Simulation summary

We ran DFT (PBEsol) on a neutral As monovacancy in TaSiAs in P4/nmm (biaxially strained by +1% in the (001) plane, cell of 24 atoms) and found that its DOS within ~0.4 eV of E_F is 0.301 states/eV per atom.
We ran PBE+D3(BJ) on a neutral Cu interstitial defect in zinc-blende indium arsenide in F-43m (32-atom simulation cell, In-rich chemical potentials) (remark: doubtful: it includes the strain energy of another functional's geometry) and found that its energy of formation is 1.68 eV.
When In4SbAs3 in P-43m is calculated with DFT-LDA (remark: doubtful: it includes the strain energy of another functional's geometry), the mixing energy relative to InSb and InAs in the F-43m structure is 17.32 meV atom⁻¹.
When the InGaSbAs (11-20) surface in P3m1 (8.7 Å slab) is calculated with DFT (PBEsol) (remark: doubtful: it includes the strain energy of another functional's geometry), the specific surface energy is 0.46 J m-2.
We ran DFT (PBE) on InVO3 in R-3 and found that its average electron effective mass is 3.08 m_0.
We ran DFT (PBEsol) on InGaAlN3 in P21 and found that its calculated E_g is 1.67 eV.
We ran r2SCAN meta-GGA on the GeSiN2O (001) surface in P21 (9.6 Å slab) and found that its calculated E_g (direct) is 3.442 eV.
When the (10-10) surface of TiPdGe in P-62m (13.2 Å film) is calculated with DFT (PBEsol), the DOS within ~0.2 eV of E_F is 0.537 states/eV per atom.
We ran SevenNet-l3i5 (machine-learned potential) on a neutral B monovacancy in Ga2AlBN4 in Pm (32-atom supercell, referenced to the pure elements) and found that its energy of formation is 6.18 eV.
When InGa3NAs3 in Pmm2 is calculated with DFT (PBE), the lattice parameter along the a axis is 3.958 Å, the unit-cell parameter b is 7.847 Å, the c-axis length is 5.547 Å, the mass density is 5.424 g/cm^3, the mean distance to the closest neighbouring atom is 2.258 Å and the average nearest-neighbor distance for gallium atoms is 2.146 Å.
We ran DFT (PBE) on the FeNiB2 (010) surface in Amm2 (8.7 Å slab) and found that its specific surface energy is 2.86 J m-2.
When a neutral Si-on-Ni antisite in NiSi2 in Fm-3m (24-atom cell) is calculated with DFT (PBEsol), the mean outward relaxation of the nearest neighbours around the defect is 0.077 Å and the largest host-atom relaxation distance is 0.077 Å.
We ran DFT (PBEsol) on Fe substituting for Co in fluorite-type CoSi2 in Fm-3m (1 in 8) and found that its DOS within ~0.4 eV of E_F is 0.408 states/eV per atom.
We ran r2SCAN meta-GGA on half-Heusler LiZnAs in F-43m and found that its ω_max(Γ) of the simulation cell is 378.9 cm-1.
Measurements on HfTiO4 (orthorhombic alpha-PbO2 type, disordered, Pbcn) find a formation enthalpy of -2034 kJ/mol (powder, 298 K, oxide-melt solution calorimetry with tabulated oxide enthalpies). When HfTiO4 in C2/m is calculated with MACE-MPA-0+D3(BJ) (machine-learned potential), the formation enthalpy is -3.47 eV atom⁻¹.
When a Hf substitutional on La in rhombohedral lanthanum aluminate (sublattice concentration 1/8) is calculated with DFT (PBEsol), the lattice parameter along the a axis is 5.332 Å, the c-axis length is 13.06 Å, the mean distance between the dopant and its 12 nearest neighbours is 2.605 Å and the relative change in mean atomic volume is -0.671 %.
When Sc2AlGaO6 in R3 is calculated with GW (G0W0@PBE), the calculated E_g is 6.72 eV.
We ran DFT (PBEsol) on the ZrTiSi2 (010) surface in Pmc21 (15.5 Å slab) (remark: doubtful: it includes the strain energy of another functional's geometry) and found that its specific surface energy is 2.54 J m-2.
We ran DFT-LDA on the HfTiGe2Si2 (100) surface in C2 (8.8 Å slab) (remark: doubtful: it includes the strain energy of another functional's geometry) and found that its specific surface energy is 1.77 J m-2.
We ran WC on the Fe2PtNi (110) surface in Pmmm (6.4 Å slab) (remark: doubtful: it includes the strain energy of another functional's geometry) and found that its specific surface energy is 2.46 J m-2.
We ran DFT (PBEsol) on a 2D sheet of AlB3P4 and found that its average in-plane Young's modulus of the sheet is 99.71 N/m.
We ran DFT (PBEsol) on a neutral F monovacancy in Y3Si2F in P-4m2 (supercell of 24 atoms) and found that its DOS within ~0.4 eV of E_F is 0.724 states/eV per atom.
When BaSeS in Cc is calculated with PET-MAD-S 1.6 (machine-learned potential), the S-wave velocity of the polycrystalline material is 1.688 km s⁻¹ and the θ_D^el is 178.1 K.
We ran DFT (PBEsol) on Sb substituting for Sn in SnSi9 in R3m (1 in 4) and found that its substitution energy E_sub is 0.30 eV.
We ran DFT (PBEsol) on the rutile rhodium dioxide (100) surface (11.2 Å slab) and found that its vacuum work function is 6.38 eV.
We ran DFT (PBE) on the L12 TiZn3 (111) surface (11.1 Å slab) and found that its DOS within ~0.2 eV of E_F is 0.803 states/eV per atom.
When a neutral O monovacancy (site 3 of 6) in HfZr3O8 in Amm2 (24-atom supercell, referenced to the pure elements) is calculated with MACE-MPA-0 (machine-learned potential), the energy of formation is 5.73 eV.
In the lab, bulk AgInTe2 (I-42d) shows a smallest direct gap of 1.12 eV (300 K, absorption). When the silver indium telluride (11-20) surface in R3m (8.8 Å slab) is calculated with PW91, the calculated E_g (direct) is 0.498 eV.
When a N substitutional on C (site 2 of 5) in silicon carbide in P3m1 (sublattice concentration 1/20) is calculated with PET-OMat-S (machine-learned potential), the substitution energy E_sub is -1.12 eV.
We ran PET-OMat-S (machine-learned potential) on Al4SbAs3 in P-43m and found that its formation enthalpy is -0.37 eV atom⁻¹.
We ran DFT (PBEsol) on MoCrAl in I4mm (remark: without LO-TO splitting) and found that its top zone-centre optical mode is 363 cm-1.
When a 2D sheet of Sn2WCrS8 in Pmm2 (number of layers: 1) is calculated with rev-vdW-DF2, the calculated E_g is 0.00 eV.